crystal, symmetry, case, method, remark, result, observed
VRhCa₂O₆, P2₁/c, -, r2SCANh, -, high-frequency dielectric constant 8.56; frequency of the lowest Γ-point optical mode 114 cm^-1; highest phonon frequency at Γ with the non-analytical term correction 780 cm^-1; largest principal value of Z*(V) 10.29 e; maximum principal refractive index n_max 2.96, -
CdSn2O5, Cmcm, -, r2SCAN+rVV10, -, calculated band gap 1.14 eV, -
LaTlTe₂, R-3m, temperature: 300, "Boltzmann equation in PET-MAD, on a structure that the potential relaxed and DFT didn't", -, "average lattice thermal conductivity at 300 K from the Boltzmann transport equation with a machine-learned potential 0.52 W m⁻¹ K⁻¹; largest eigenvalue of the κ_l tensor at 300 K (MLIP + BTE) 0.61 W m⁻¹ K⁻¹; smallest eigenvalue of κ_lat (ML potential, phonon BTE, T = 300 K) 0.33 W m⁻¹ K⁻¹; ratio of κ_L along the most conductive direction to that along the least conductive at 300 K (Boltzmann transport, ML interatomic potential) 1.86; average lattice thermal conductivity without isotope scattering at 300 K from the Boltzmann transport equation with a machine-learned interatomic potential 0.52 W m⁻¹ K⁻¹; mean relative phonon linewidth at 300 K (BTE, machine-learning potential) 5.48 %", -
InSb, Pbam, (001) slab, r2SCAN+rVV10, -, surface energy σ 0.50 J m-2, -
ZnTe₂, Pa-3, -, r²SCAN, -, calculated density 6.54 g/cm³; atomisation energy per atom 2.23 eV atom⁻¹, -
VBO4, I-4, -, GGA-PBEsol, -, high-frequency dielectric constant 3.53; frequency of the lowest Γ-point optical mode 78 cm^-1; highest phonon frequency at Γ with the non-analytical term correction 1133 cm^-1; Reststrahlen band width (Re ε < 0) within 770–1250 cm⁻¹ 292 cm^-1, -
In₄CaTe₃, I4/mcm, -, HSEsol, -, formation enthalpy -0.58 eV atom⁻¹, -
Al₁₂AuY₄, Im-3m, -, r²SCAN, -, net spin moment 0.00 μB per atom, -
BiIn₂Te, P4/mmm, -, GGA-PBEsol, -, modulus of elasticity in shear 21 GPa; tensile modulus 56 GPa, -
ZrN, P6₃/mmc, spin-restricted, r²SCAN, -, volume 12.1 Å³ per atom, ZrN (Fm-3m): volume = 11.99 Å³/atom (diffraction)
PbLa₂N, P4/nmm, -, LDA, -, formation enthalpy -1.07 eV atom⁻¹, -
Al₂Ga₂Au₃CuTe₈, P-4, -, Boltzmann equation in r2SCAN, -, "mean ratio of phonon line width to phonon frequency at 300 K (DFT-BTE, r2SCAN) 7.15 %; κ_l,avg (300 K, phonon BTE, r2SCAN) 0.38 W m⁻¹ K⁻¹", -
LiSiC₂, I-4m2, -, r²SCAN, -, calculated density 1.61 g/cm³; signed distance to the hull of all other phases (positive above) 606 meV/atom; atomisation energy per atom 4.96 eV atom⁻¹, -
BiLiSe₂, P3m1, -, r2SCAN+rVV10, -, calculated density 5.94 g/cm³; signed distance to the hull of all other phases (positive above) 22 meV/atom; atomisation energy per atom 3.20 eV atom⁻¹, -
BiMg₄CaSrSb₃, P3m1, -, "r2SCAN with the gap of HSE06, with independent particles", -, Im(ñ) of the film at 365 nm 2.47; thin-film refractive index (n) at λ = 365 nm 4.01, -
Sn₈Cu₈MgLi₁₅, F-43m, -, r²SCAN, -, formation enthalpy -0.33 eV atom⁻¹, -
CrYS₃, Pnma, -, r²SCAN, the magnetic order is undecided, net spin moment 0.60 μB per atom, -
hexagonal antiperovskite BiBa₃N, -, carriers: holes, "full matrix elements in PBEsol, on HSE06's bands", -, full-matrix-element hole mobility 200 cm²/Vs, -
Pt₂Mo, Immm, (051) slab, r²SCAN, -, workfunction 5.19 eV, -
defect chalcopyrite Al₂CdS₄, -, -, HSE, -, calculated band gap 4.02 eV, "band gap = 3.94 eV (single crystal, 85 K, transmittance and reflectance)"
AcBr₃, R-3c, -, HSE, -, calculated minimum vertical gap between the valence and conduction bands 5.79 eV, -
Mg₂PN₃, Cmc2₁, -, "Meep, on r2SCAN with the gap of HSE06", -, extinction ratio of the wire grid at 193 nm 6.1 dB; wire-grid transmission for the passed polarisation at 193 nm 59 %, -
IrGe, Pnma, -, r²SCAN, -, bulk resistivity at room temperature 34.3 μΩ·cm, -
Al₄NiMn, P1, -, r²SCAN, -, net spin moment 0.00 μB per atom, -
Bi₂Mg₂Na, C2/m, "wavelength: 633, thickness: 10", "r2SCAN+rVV10, from the optical spectrum", -, plasma frequency of the conduction electrons 4.08 eV, -
Sn₂SrP₂, R-3m, (0001) slab, r²SCAN, -, ionisation energy 3.91 eV, -
Zr₅O₂N, C2/c, -, anisotropic Eliashberg theory in r2SCAN, -, r2SCAN superconducting critical temperature from the anisotropic Eliashberg equations 1.4 K, -
In2GeCl6, Fm-3m, -, "perturbation theory for phonon-assisted absorption (PBEsol, moved to HSE06's band edges)", -, "phonon-assisted optical absorption coefficient just above the band gap 81.5 per cm; phonon-assisted α(ħω = E_g + 0.2 eV, T = 10 K) 16.7 per cm", -
GdOBr, P4/nmm, -, Boltzmann equation in r2SCAN+rVV10, -, "off-diagonal fraction κ_OD/κ_L at 300 K (BTE, r2SCAN) 1.42 %; mean ratio of phonon line width to phonon frequency at 300 K (DFT-BTE, r2SCAN) 1.35 %", -
Ir₃LaB₂, P6/mmm, -, "r2SCAN, from the optical spectrum", -, plasma frequency of the conduction electrons 4.12 eV, -
InPbCaNaSe₄, C2/c, -, "r2SCAN, of the electrons alone, at long wavelengths", -, optical index n 3.154; n_max − n_min 0.112, -
In₂S₃, R3m, -, r²SCAN, -, volume 24.8 Å³ per atom, In2S3 (R-3c): volume = 21.83 Å³/atom (diffraction)